Calculated properties

Ga2NP (R3m, No. 160), on the lattice of Al2NP / PBEsol / average nearest-neighbor distance ⟨d_NN⟩: 2.043 Å / average distance from the Ga site to its first coordination shell: 2.032 Å
GaAlB2N4 (Cm, No. 8), -3% uniaxial strain along [001] / PBEsol / a: 10.48 Å / unit-cell parameter b: 2.849 Å / lattice parameter c: 4.864 Å / crystal density: 4.451 g/cm3 / average nearest-neighbor distance ⟨d_NN⟩: 1.658 Å / shortest B–neighbor distance in the first coordination shell: 1.502 Å
wurtzite magnesium oxide, +1.12% shear strain between [1-100] and [11-20] / rigid-ion Morse (force field) (remark: without LO-TO splitting) / highest Γ-point phonon frequency: 611 cm⁻¹; vs measured: unstrained MgO (rocksalt, Fm-3m): highest zone-centre phonon = 401 cm⁻¹ (powder, IR absorption)
4H-silicon carbide, +1% biaxial strain in the (0001) plane / PBE (remark: without LO-TO splitting) / highest Γ-point phonon frequency: 885 cm⁻¹; vs measured: unstrained SiC (3-layer polytype, F-43m): highest zone-centre phonon = 795 cm⁻¹ (Raman)
HfTiSi2C4 (P3m1, No. 156), +3% biaxial strain in the (0001) plane / PET-OMAD-S (machine-learned potential) / average volume per atom: 13 A^3/atom
Ba2ZrTe4 (I4/mmm, No. 139), -2.4% biaxial strain in the (001) plane / PBEsol / a: 5.372 Å / lattice parameter c: 17.56 Å / crystal density: 5.742 g/cm3 / average nearest-neighbor distance ⟨d_NN⟩: 2.952 Å / shortest Zr–neighbor distance in the first coordination shell: 2.686 Å / longest center-to-vertex distance in the Zr coordination polyhedron: 2.937 Å
CdHgZnSe3 (Imm2, No. 44) / PET-OMat-S (machine-learned potential) / bulk modulus B: 47 GPa
CuInTe2 (I-42d) / optB88-vdW / average volume per atom: 31 A^3/atom; vs measured: volume = 29.33 Å³/atom (diffraction)
Sc2YAlN4 (Cm) / B3LYP / computed E_gap: 1.9 eV
Ti2WMoC4 (C2/m), +3% biaxial strain in the (001) plane, other dimensions held / r2SCAN / DOS within ~0.2 eV of E_F: 0.326 states/eV per atom / E(ε) − E(0): 41.03 meV atom⁻¹ / mean in-plane normal stress in the tension-positive convention: 20.07 GPa
In6As5Sb (Pm) / PBE / min. optical phonon freq. at Γ (imag. as negative): 33.94 cm⁻¹
Al2AsSb (R3m, No. 160) / PW91 / effective mass of electrons: 0.08 m0
Bi3AsO7 (P-1, No. 2), -1% biaxial strain in the (001) plane / PBE / longest center-to-vertex distance in the As coordination polyhedron: 2.006 Å / out-of-plane strain ε_⊥ for the (001) orientation: 0.651 %
Hf2SnSiO8 (Pmmm, No. 47) / r2SCAN / ΔH_f: -3.0 eV per atom
wurtzite aluminum arsenide, on the lattice of GaAs / PBEsol / average nearest-neighbor distance ⟨d_NN⟩: 2.460 Å / ⟨d_NN⟩ (Al site, 4-fold coordination): 2.463 Å
Pt2NiGe2 (Amm2, No. 38), +1% uniaxial strain along [100], other dimensions held / r2SCAN / DOS within ~0.2 eV of E_F: 0.417 states/eV per atom
In2GaAlN4 (P3m1, No. 156), -2.4% uniaxial strain along [0001] / PET-MAD-S 1.6+D3(BJ) (machine-learned potential) / average volume per atom: 13 A^3/atom
Zn2Si2S3Te3 (C2/m, No. 12), +4.5% shear strain between [001] and [010] / PBE / DOS within ~0.2 eV of E_F: 0.290 states/eV per atom / E(ε) − E(0): 2.400 meV atom⁻¹ / τ_shear: 0.729 GPa
Al3N2P (Imm2, No. 44) / LDA / Debye temperature Θ_D from the average sound velocity: 737.3 K
theta-aluminum oxide (C2/m, No. 12), -1.2% uniaxial strain along [001] / PBEsol / E(ε) − E(0): 1.304 meV atom⁻¹ / uniaxial stress (tension positive): -3.480 GPa
sodium lanthanum titanate (NaLaTi2O6) (I-42m, No. 121) / PBEsol (remark: doubtful) / orientationally averaged effective hole mass (harmonic average): 1.943 m0
ScZnInO4 (R3m, No. 160) / PBEsol / bulk modulus B: 156 GPa
lithium hexafluoromanganate(IV) (Li2MnF6) (P42/mnm, No. 136), -1.6% biaxial strain in the (001) plane / PBEsol / average volume per atom: 10 A^3/atom; vs measured: unstrained Li2MnF6 (P-3m1): volume = 10.44 Å³/atom (diffraction)
Nb9Mn2Ni2Ge (I4/mcm) / PBE / average volume per atom: 16 A^3/atom
MgVPCl (P4/mmm), -0.75% biaxial strain in the (001) plane / PBEsol / magnetization M: 0.0 μB per atom
Co3PtGeSi3 (R3), -2.4% biaxial strain in the (0001) plane / PBE (remark: doubtful) / E(ε) − E(0): 13.94 meV atom⁻¹
InGa3Al2P6 (Pm, No. 6), +1% uniaxial strain along [010] / GW (G0W0@PBE) / computed direct band gap: 2.177 eV
PbCdI4 (P3m1, No. 156) / revPBE+D3(BJ) / average volume per atom: 38 A^3/atom
Hf3VS8, two-dimensional structure / PBEsol / average nearest-neighbor distance ⟨d_NN⟩: 2.444 Å / vertical distance between the top and bottom atoms: 2.975 Å / a: 7.003 Å / ⟨d_NN⟩ (Hf site, 6-fold coordination): 2.514 Å
Pb2SSe (R-3m, No. 166) / PBEsol (remark: without LO-TO splitting) / highest Γ-point phonon frequency: 189 cm⁻¹
Mg2Zn5O7 (R3m, No. 160) / MACE-MPA-0 (machine-learned potential) (remark: without LO-TO splitting) / highest Γ-point phonon frequency: 552 cm⁻¹
spinel cadmium indate (Fd-3m, No. 227), -3% biaxial strain in the (110) plane / PBE / average volume per atom: 14 A^3/atom; vs measured: unstrained CdIn2O4 (Fd-3m): volume = 13.75 Å³/atom (diffraction)